Computed values

Experiment gives ZrO2 (tetragonal, P42/nmc) a smallest direct gap of 5.87 eV (film, nanostructure, 5 nm layers in Al2O3 nanolaminate, Al2O3 absorption subtracted, optical transmission and reflection). Calculations on tetragonal ZrO2(100) (7.2 Å slab) with PBE0@PBE yield a computed smallest valence-to-conduction band gap at the same k-point of 6.205 eV. When bulk BN (hexagonal (α-BN), P63/mmc) is measured, the band gap is 6.0 eV (approximate). Calculations on w-BN(11-20) (3.8 Å slab) with HSE06@PBE yield a computed energy band gap of 3.58 eV. With MS2, we obtain for O on the N site in MoN (space group No. 194) (1 out of 16) a N(E) within ~0.4 eV of EF of 0.439 states/eV per atom. Calculations on Ga on the Sn site in alpha-SnS (space group No. 62) (Ga doping level: 12.5%) with DFT-r2SCAN (remark: doubtful: the moment doesn't fit the electron count, so bands are partly filled on this k-mesh) yield a cell spin magnetic moment of 0.873 μ_B and a highest spin magnetic moment among all atomic sites of 0.258 μ_B. Calculations on the (11-20) surface of LaY (space group P3m1) (5.5 Å film) with DFT-PBE yield a N(E) within ~0.2 eV of EF of 2.368 states/eV per atom. With AM05, we obtain for a neutral vacancy on the Si sublattice (site 4 of 5) in Ge7Si5 (space group No. 8) (supercell of 36 atoms) (remark: doubtful) a cell spin magnetic moment of 0.147 μ_B and a highest spin magnetic moment among all atomic sites of 0.023 μ_B. As measured, bulk CsCl (Pm-3m) has a band gap of 8.3 eV. With HSE06+D3(BJ), we obtain for NaCl-type CsCl(110) (12.5 Å slab) a computed smallest valence-to-conduction band gap at the same k-point of 5.261 eV. Experiment gives CuCl (F-43m) a longitudinal speed of sound of 3.512 km/s (zincblende, Hill average from single-crystal stiffnesses, ultrasonic pulse), a transverse speed of sound of 1.456 km/s (zincblende, Hill average from single-crystal stiffnesses, ultrasonic pulse) and a Debye temperature of 180.4 K (from elastic constants). With PET-OMAD-S+D3(BJ) (machine-learned potential), we obtain for zinc-blende CuCl (space group No. 216) a polycrystalline longitudinal elastic wave velocity vl of 4.148 km/s, a speed of sound (shear waves, polycrystal) of 1.230 km/s and a ΘD (elastic) of 159.6 K. Calculations on Pb3S2Se(100) (space group No. 12) (19.3 Å slab) with DFT-PBEsol yield an E_vac − E_VBM of 4.37 eV. Calculations on Nb on the Ti site in TiSi3O8 (space group No. 10) (1 out of 4) with DFT-PBEsol (remark: doubtful) yield a cell spin magnetic moment of 0.333 μ_B and a highest spin magnetic moment among all atomic sites of 0.050 μ_B. With SevenNet-l3i5 (machine-learned potential), we obtain for NaBiO2(001) (space group No. 15) (9.6 Å slab) a surface energy σ of 0.30 J/m². With DFT-PBEsol, we obtain for wurtzite AlAs(10-10) (17.4 Å slab) a surface energy σ of 0.71 J/m². With DFT-PBEsol, we obtain for orthorhombic PdSi(010) (3.4 Å slab) a N(E) within ~0.2 eV of EF of 0.456 states/eV per atom. With optB86b-vdW, we obtain for In on the Si site (site 1 of 4) in ordered Ge0.5Si2Sn0.5C2 (space group No. 8) (1 out of 12) (remark: doubtful: it includes the strain energy of another functional's geometry) an energy of substitution of 1.35 eV. Calculations on the neutral Al self-interstitial in B3 AlP (supercell of 54 atoms) with DFT-r2SCAN (remark: doubtful: the moment doesn't fit the electron count, so bands are partly filled on this k-mesh) yield a cell spin magnetic moment of 0.555 μ_B and a highest spin magnetic moment among all atomic sites of 0.012 μ_B. Calculations on a neutral Co antisite on the Si site in fluorite-type CoSi2 (space group No. 225) (supercell of 24 atoms) with revPBE yield a N(E) within ~0.4 eV of EF of 0.404 states/eV per atom.